Calculated properties

Ge₃Pb₅ in Fmm2, #42
functional: PET-MAD-S 1.6 (machine-learned potential)
remark: without LO-TO splitting
highest zone-center phonon: 227 cm⁻¹

Zr₂CoPtCu₂In₂ in P-4m2, #115, lattice parameters set to Zr₂CoPtCu₂Al₂ values
functional: r²SCAN
mean distance to the nearest neighbour: 2.677 Å
mean distance from the In site to its 14 nearest neighbours: 2.876 Å

Mo₂S₂SeTe in P3m1, #156, (0001) plane strained biaxially by -1%
functional: rev-vdW-DF2
remark: without LO-TO splitting
highest zone-center phonon: 425 cm⁻¹

Sn2Re2Se5Te3 in P3m1
functional: rev-vdW-DF2
volume: 25.0 Å³ per atom

anorpiment (arsenic(III) sulfide), under 0.5 GPa
functional: PET-OMAD-S+D3(BJ) (machine-learned potential)
volume: 20.8 Å³ per atom
lab value: As2S3 (P-1) at ambient pressure: volume 24.42 Å³/atom (diffraction)

KNaSr2Cl6 in R3, -2.4% biaxial strain in the (10-10) plane, other dimensions held
functional: LC-ωPBE
calculated band gap: 12.13 eV

C₆H₆N₂O₂ in Pna2₁, #33
functional: HSE06+D3
lattice constant a: 13.28 Å
lattice constant b: 11.70 Å
density: 1.558 g/cm³
mean distance to the nearest neighbour: 1.135 Å
shortest distance from N to its first shell of neighbours: 1.015 Å
longest distance from N to its first shell of neighbours: 1.350 Å
lab value: a = 13.467, b = 11.722, c = 3.737 Å (100 K, diffraction, on the paper's own axes)

TaCo₂Al in Fm-3m, #225, (110) plane strained biaxially by +2%
functional: vdW-DF-cx
magnetic moment: 0.43 μB per atom
lab value: unstrained TaCo2Al (L2_1, Fm-3m): saturation moment per atom 0.375 μB

CoAg₂Cu₂ in I4/mmm, #139, (001) plane strained biaxially by -1%
functional: PET-OMat-S (machine-learned potential)
energy relative to the unstrained cell: 0.644 meV/atom
mean in-plane stress, positive in tension: -0.751 GPa

Al₂Se₃S₂ in Cm, #8, +2% axial strain in the [010] direction
functional: r2SCAN0
calculated band gap: 3.65 eV

CoPd₂AuIn₂ in P-4m2, #115
functional: LDA
density of states within about 0.2 eV of the Fermi level: 1.157 states/eV per atom
spin polarisation near the Fermi level: -74.20 %
largest spin moment on one atom: 1.267 μB

Ni₄GaSn₂Sb in I4/mmm, #139
functional: r²SCAN
volume: 16.9 Å³ per atom

AuAsSe in P21/m, at 6 GPa
functional: r²SCAN
remark: doubtful
density of states within about 0.2 eV of the Fermi level: 0.339 states/eV per atom

PdLi8 in I4/mmm
functional: PET-OMat-S (machine-learned potential)
formation energy: -0.13 eV per atom

In₅Ga₃As₅Sb₃ in R3m, #160, (0001) plane strained biaxially by +2.4%
functional: CHGNet 0.3.0+D3(BJ) (machine-learned potential)
remark: doubtful: it relaxed to a cell whose proportions differ from the given one's by over 8%
energy relative to the unstrained cell: 1.870 meV/atom
mean in-plane stress, positive in tension: 0.435 GPa

molybdenum ditelluride (MoTe₂), isolated sheet, biaxial in-plane strain ε = +1.6%
functional: GGA-PBEsol
work function: 4.59 eV

RbCuC₂ in P4/mmm, #123
functional: SOGGA11
remark: doubtful: it relaxed to a cell whose proportions differ from the given one's by over 8%
volume: 31.2 Å³ per atom
lab value: volume 24.47 Å³/atom (diffraction)

Ta8In in I4/mmm
functional: AM05
density of states within about 0.2 eV of the Fermi level: 1.040 states/eV per atom

B₂PAs in P3m1, #156, (0001) plane strained biaxially by +2.4%
functional: GGA-PBEsol
volume: 13.1 Å³ per atom

thallium(I) nitrite (TlNO₂) in P3₁21, #152, (0001) plane strained biaxially by -2.4%
functional: r²SCAN
hole mass (harmonic mean over directions): 1.462 m_e
energy relative to the unstrained cell: 3.371 meV/atom
mean in-plane stress, positive in tension: -1.195 GPa

SrCaFeN₂ in C2/m, #12, -0.75% axial strain in the [100] direction
functional: r²SCAN
magnetic moment: 0.00 μB per atom

SrCoPdO₆ in P-31m, #162
functional: optPBE-vdW
remark: doubtful: a missing or small moment may come from starting with too little spin, or none
magnetic moment: 0.22 μB per atom

VTi₂Si₃C₆ in P3m1, #156, +2% uniaxial deformation along [11-20], cell otherwise fixed
functional: HSE06
calculated band gap: 0.00 eV

CrW₃C₂N₂ in P3m1, #156
functional: MACE-MPA-0 (machine-learned potential)
formation energy: -0.09 eV per atom